Lattice constant a: calculated and measured

Hf5GaSb3 (P63/mcm)
- calculated, r²SCAN: 8.583 Å
- experiment: 8.475 Å (hexagonal)

skutterudite IrSb3
- calculated, PBE0: 9.27 Å
- calculated, LDA: 9.219 Å
- calculated, r²SCAN: 9.327 Å
- calculated, HSE06+D3: 9.154 Å
- calculated, PBE: 9.394 Å
- experiment: 9.248 Å (skutterudite, 298 K)

CeRhIn (P-62m)
- calculated, r²SCAN: 7.576 Å
- experiment: 7.552 Å

Li2CdSn (F-43m)
- calculated, r²SCAN: 6.766 Å
- calculated, PBEsol: 6.703 Å
- experiment: 6.727 Å (experimental value quoted from Pobitschka and Schuster)

rock-salt EuSe
- calculated, PBE: 6.097 Å
- calculated, HSEsol: 6.122 Å
- calculated, PBEsol: 5.963 Å
- calculated, LDA: 5.893 Å
- calculated, PBE0: 6.213 Å
- experiment: 6.19 Å
- experiment: 6.194 Å (cubic, 298.15 K)
- experiment: 6.191 Å

CsI (Fm-3m)
- calculated, PBE: 7.861 Å
- calculated, PBEsol: 7.646 Å
- calculated, r²SCAN: 7.793 Å
- experiment: 7.66 Å (β, rock-salt)

Cs2KHoCl6 (Fm-3m)
- calculated, PBEsol: 11.06 Å
- experiment: 11.116 Å (elpasolite (cubic K2NaAlF6 type), powder X-ray diffraction)

Bi2Ir2O7 (Fd-3m)
- calculated, r²SCAN: 10.36 Å
- experiment: 10.311 Å (cubic pyrochlore, single crystal, 90 K, single-crystal X-ray diffraction)
- experiment: 10.331 Å (pyrochlore, powder, X-ray diffraction)

Ba5Al5Sn (P-6m2)
- calculated, r²SCAN: 6.064 Å
- experiment: 6.051 Å (diffraction)

LaCu2Ge2 (I4/mmm)
- calculated, r²SCAN: 4.218 Å
- calculated, PBEsol: 4.176 Å
- calculated, PBE: 4.24 Å
- experiment: 4.265 Å (CeAl2Ga2 type)

sulvanite-type Cu3NbSe4
- calculated, PBE: 5.726 Å
- calculated, PBEsol: 5.595 Å
- calculated, r²SCAN: 5.663 Å
- calculated, PBE0: 5.734 Å
- calculated, HSE06: 5.741 Å
- experiment: 5.655 Å (powder XRD)
- experiment: 5.654 Å (powder)
- experiment: 5.638 Å (X-ray diffraction)

Li2VF6 (P42/mnm)
- calculated, r²SCAN: 4.566 Å
- calculated, PBE+U: 4.667 Å
- calculated, PBEsol: 4.587 Å
- experiment: 4.6 Å (powder X-ray diffraction)

VFe (Pm-3m)
- calculated, PBE: 2.879 Å
- calculated, PBEsol: 2.838 Å
- calculated, LDA: 2.81 Å
- experiment: 2.91 Å (diffraction)

SnSSe (P-3m1)
- calculated, rev-vdW-DF2: 3.774 Å
- calculated, r2SCAN+D3(BJ): 3.742 Å
- calculated, PBE+D3(BJ): 3.754 Å
- experiment: 3.708 Å (hexagonal, single crystal, first of two samples)
- experiment: 3.716 Å (CdI2 type (C6))

SrH12O6Cl2 (P321)
- calculated, HSE06: 7.972 Å
- experiment: 7.956 Å (trigonal)

Ba2CoB6O12 (R-3)
- calculated, PBE+U: 7.128 Å
- calculated, PBEsol: 7.052 Å
- experiment: 7.072 Å (diffraction structure determination)